- Na2NiSiO4 (Pc, #7), neutral vacant oxygen site, oxygen chemical potential at its upper limit: r2SCAN+U energy of formation 5.54 eV
- face-centered cubic Co, (1 1 1) facet: DFT (r2SCAN) (remark: on (111)) kinetic barrier to dissociation of surface-bound H2O with the r2SCAN meta-GGA 0.79 eV, r²SCAN barrier height Eb for dissociative chemisorption of gaseous H2O 0.46 eV, r2SCAN dissociative adsorption energy of H2O (adjacent fragments) -0.84 eV, r2SCAN saddle-point energy for H2O dissociation 0.459 eV
- Ta5N6 (P63/mcm, #193), (10-12) facet: DFT (r2SCAN) E_surf 2.11 J/m2
- LaIr5Si2 (Immm, #71): DFT (r2SCAN) crystallographic density Dx 14.77 g/cm³, energy above the convex hull of competing phases 52 meV/atom, cohesive energy 6.84 eV atom⁻¹, DOS at EF 0.66 per eV per atom
- Co2Te3O8 (C2/c, #15), interstitial oxygen: r2SCAN+U interstitial oxygen binding energy 0.11 eV, relaxation volume of one O interstitial -6.9 Å^3, net cell magnetic moment change ΔM for one added O atom 0.00 Bohr magnetons, absolute value of the volume change upon addition of a single oxygen atom 6.91 Å^3
- Ba3Pd6In5 (Immm, #71): DFT (r2SCAN) crystallographic density Dx 8.03 g/cm³, energy above the convex hull of competing phases 49 meV/atom, cohesive energy 3.70 eV atom⁻¹, DOS at EF 0.48 per eV per atom
- TiAu2 (I4/mmm, #139), spin polarisation off: DFT (r2SCAN) cell volume per atom 16.8 Å^3/atom [experimental value: TiAu2 (I4/mmm): volume = 16.74 Å³/atom (diffraction)]
- Bi4Se2S (R-3m): r2SCAN+D4 equilibrium crystal shape (ECS) elongation 1, Wulff shape flatness 2.45, dominant facet family's share of the equilibrium crystal shape (ECS) area 52 %, weighted surface energy γ̄ (Wulff shape) 0.30 J/m2, formation energy of a 5 nm nanoparticle -0.222 eV atom⁻¹, degree of sphericity of the equilibrium crystal habit 0.80
- Zr2Nb2C3 (C2/m, #12): DFT (r2SCAN) equilibrium crystal shape (ECS) elongation 1.02, Wulff shape flatness 1.05, dominant facet family's share of the equilibrium crystal shape (ECS) area 58 %, weighted surface energy γ̄ (Wulff shape) 2.142 J/m2, formation energy of a 5 nm nanoparticle -0.576 eV atom⁻¹, degree of sphericity of the equilibrium crystal habit 0.85
- Al8SnO14 (Pmc21, #26): DFT (r2SCAN) shear modulus G 62 GPa, Young's modulus of elasticity 162 GPa
- 2H-WSe2, vanadium dopant on a tungsten site: r2SCAN+rVV10, against HSE06's band edges energy of the defect's acceptor level (E_VBM = 0) 0.30 eV, depth of the deepest CTL from the closest band edge 0.30 eV
- Ag16Hg7AuGe8O32 (P1, #1): DFT (r2SCAN) calculated band gap 0.26 eV
- DyCoSi2 (Cmcm, #63), (0 0 1) facet, spin polarisation off: DFT (r2SCAN) vacuum work function 4.15 eV
- Pb7HfSn8Te16 (C2/m): r2SCAN+rVV10 bulk modulus B0 45 GPa
- BaMgTe2O7 (Ama2, #40): r2SCAN+rVV10 crystallographic density Dx 5.74 g/cm³, energy above the convex hull of competing phases -8 meV/atom, cohesive energy 4.65 eV atom⁻¹
- TiTa2Se4 (C2/m, #12), (2 0 -1) facet: the study of adsorption in HSE06 (starting from r2SCAN's structures) ΔE_O* (HSE06) -0.124 eV
- antiperovskite Ca3SbN, temperature: 300, doping: 20: scattering in proportion to the density of states in r2SCAN with spin-orbit coupling n-type Seebeck coefficient S (n = 10²⁰ cm⁻³, T = 300 K, scattering rate ∝ DOS) -39 μV K⁻¹, Seebeck coefficient at 300 K and a hole concentration of 10²⁰ cm⁻³ (scattering rate proportional to the DOS) 18 μV K⁻¹
- Cd15TcO8Te8 (C2, #5): DFT (r2SCAN) (remark: the magnetic order is undecided) net magnetization 0.09 μB per atom
- In31MoTe16S32 (Cm, #8), (0 0 1) facet: r2SCAN+rVV10 E_surf 0.51 J/m2
- GaAl2P3 (P3m1): the study of doping limits (r2SCAN, against HSE06's band edges) p-type doping limit above the VBM -0.20 eV, n-type doping limit below the conduction band minimum -0.55 eV, larger of the doping-limit offsets EC − E_lim(n) and E_lim(p) − EV -0.20 eV
- KPtGe2 (Cmcm, #63): DFT (r2SCAN) net magnetization 0.00 μB per atom
- Y3FeGe3 (C2/m, #12), (2 0 -1) facet: DFT (r2SCAN) DFT-r2SCAN adsorption energy of atomic hydrogen -0.52 eV, DFT-r2SCAN adsorption energy of atomic nitrogen -0.70 eV, r²SCAN adsorption energy difference ΔE_H* − ΔE_N* 0.18 eV
- Ca3Ag2Cl8 (R-3m, #166): PBEsol ΔSCF (remark: in a strongly distorted host) Stokes shift energy of trivalent cerium 0.27 eV
- Mg3PdCu (P213, #198): r2SCAN+rVV10 cell volume per atom 16.8 Å^3/atom
- RbNi3As2 (C2/m, #12): DFT (r2SCAN) crystallographic density Dx 6.13 g/cm³, energy above the convex hull of competing phases 30 meV/atom, cohesive energy 3.75 eV atom⁻¹, DOS at EF 0.60 per eV per atom
- Na2AgGdBr6 (C2, #5): hybrid DFT (HSE06) calculated band gap 4.35 eV
- PdSi (P213, #198): DFT (r2SCAN) E_f -0.29 eV atom⁻¹ [experimental value: PdSi (Pnma): formation enthalpy = -54 kJ/mol]
- Ti6BAs2 (P-62m), (0001) surface: learned potential, on a structure that it relaxed and DFT didn't CO adsorption energy E_ads by machine-learned force field (MLFF-optimised geometry, not re-optimised with DFT) -3.56 eV
- Cs4HfSe4 (I-42m), neutral Se vacancy: r2SCAN+rVV10 ΔM_tot per vacancy 0.00 Bohr magnetons
- AlB2-type HfB2, compare: elements: RPBE volume calculated with the RPBE functional 10.13 Å^3/atom, RPBE formation energy -0.980 eV atom⁻¹ [experimental value: volume = 9.90 Å³/atom (diffraction), formation enthalpy = -336.6 kJ/mol (hexagonal, 298 K)]
- Tl8SeS7O24F8 (Cm, #8): hybrid DFT (HSE06) net magnetization 0.00 μB per atom
- Cu4Zn3Ga2 (P4/mmm): DFT (r2SCAN) shear modulus G 41 GPa, Young's modulus of elasticity 110 GPa